Computed values

r2SCAN predicts that a (110) film of Ti3WRu2 (about 9 Å thick, with Pt for the outermost Ru) has a near-Fermi-level density of states (DOS, window half-width ≈ 0.2 eV) of 0.918 states/eV per atom.
HSE06 gives Fe2P-type Pd2Ge a calculated VBM–CBM gap of 0.00 eV.
PBEsol gives a (11-20)-oriented Al2IrLa surface in R3m, no. 160 (d_slab = 8.7 Å) a near-Fermi-level density of states (DOS, window half-width ≈ 0.2 eV) of 0.542 states/eV per atom.
PBEsol predicts that the (111) surface of Rb2NbCl6 in Fm-3m (11.5 Å film) has a specific surface energy of 0.07 J/m².
r2SCAN predicts that the Ga_Rh defect in Rh3Cr in Pm-3m, no. 221 (1 of 24 replaced) (remark: doubtful: a reported test of magnetic order or of stability may not show what is said of it) has a total spin moment ms of the cell of 13.93 μ_B.
PBEsol gives a (10-10) film of Cu7Zn2 (about 12 Å thick, with Au for the outermost Cu) an average nearest-neighbor distance of 2.442 angstrom, a height difference Δz between the highest and lowest atoms of 10.60 angstrom and a shortest interatomic distance between a substituted site and the remainder of the film of 2.620 angstrom.
optPBE-vdW predicts that the Nb_V defect in B2 RuV (1 of 16 replaced) has a near-Fermi-level density of states (DOS, window half-width ≈ 0.4 eV) of 1.497 states/eV per atom.
TASK gives a (010)-oriented Cu5Pd4 surface in Immm, no. 71 (d_slab = 8.0 Å) a work function Φ of 4.09 eV.
HSE06 gives the Al_Cr defect in hexagonal Cr2N (1 of 18 replaced) (remark: doubtful: the cell isn't fully relaxed) a near-Fermi-level density of states (DOS, window half-width ≈ 0.4 eV) of 0.578 states/eV per atom.
PBEsol gives a neutral F vacancy (site 2 of 3) in FrAgF5 in C2/m (28-atom cell, from the pure elements) a defect formation enthalpy ΔHf of 1.39 eV.
HSE06 gives Al3Np in Pm-3m, no. 221 (remark: not the ground state) a near-Fermi-level density of states (DOS, window half-width ≈ 0.4 eV) of 0.691 states/eV per atom, a degree of spin polarisation around EF of 46.39 % and a largest single-site spin moment (m_max) of 3.179 μ_B. In experiments on it, the ordered moment is 1.3 μB (for Np, roughly, at a low temperature, by neutron diffraction and Mössbauer spectroscopy, on a polycrystal).
vdW-DF-cx gives Se substituting for As in Cu3AsS4 in I-42m (1 in 4) (remark: doubtful: it includes the strain energy of another functional's geometry) an energy of substitution of 1.19 eV.
r2SCAN gives the Ga_Fe defect in FeLi2Br4 in Cmmm, no. 65 (1 of 4 replaced) (remark: doubtful: the cell isn't fully relaxed) an energy of substitution of 0.31 eV.
r2SCAN gives GaAlV12N2 in R-3, no. 148 a near-Fermi-level density of states (DOS, window half-width ≈ 0.4 eV) of 0.852 states/eV per atom and a ΔE_mix vs. R-3 V6GaN and R-3 V6AlN of -1.828 meV atom⁻¹.
r2SCAN+rVV10 predicts that a (010)-oriented Al3Cu2NiHf2Sc surface in Amm2, no. 38 (d_slab = 11.1 Å) has a calculated VBM–CBM gap of 0.00 eV.
HSE06 predicts that a (100)-oriented Hg4MgSTe4 surface in I-4m2, no. 119 (d_slab = 6.8 Å) has an average nearest-neighbor distance of 2.706 angstrom, a film thickness t from the outermost nuclear positions of 5.073 angstrom and a minimum interatomic distance of 2.521 angstrom.
PBEsol gives the B_O defect in η-carbide-type Cu2Ti4O (1 of 4 replaced) a near-Fermi-level density of states (DOS, window half-width ≈ 0.4 eV) of 0.941 states/eV per atom, a degree of spin polarisation around EF of -2.09 %, a total spin moment ms of the cell of 2.538 μ_B and a largest single-site spin moment (m_max) of 0.120 μ_B.
SevenNet-l3i5 (machine-learned potential) gives Ba2CaB2S6 in C2/m a bulk elastic modulus of 34 GPa.
r2SCAN predicts that CuPt4Se8 in R-3m, no. 166 (remark: doubtful: the k-mesh, or the interpolation on it, may be too coarse) has a near-Fermi-level density of states (DOS, window half-width ≈ 0.4 eV) of 0.255 states/eV per atom.
PBEsol gives a (100)-oriented MnSr2O3Cl surface in P4/nmm, no. 129 (d_slab = 9.6 Å) a specific surface energy of 0.84 J/m².
PBEsol gives the Hf_Zr defect (site 1 of 2) in ordered Zr0.75Ti0.25N in I4/mmm, no. 139 (16.7% Hf substitution) a near-Fermi-level density of states (DOS, window half-width ≈ 0.4 eV) of 0.372 states/eV per atom.
SG4 gives Ca2CdHgGe2 in P-4m2 an average volume per atom of 23.2 Å³ per atom.
r2SCAN predicts that a (001)-oriented BiNiSe surface in P213, no. 198 (d_slab = 12.3 Å) has a work function Φ of 4.44 eV.
PBEsol gives CrSc2C2 in C2/m, no. 12 a near-Fermi-level density of states (DOS, window half-width ≈ 0.4 eV) of 0.597 states/eV per atom.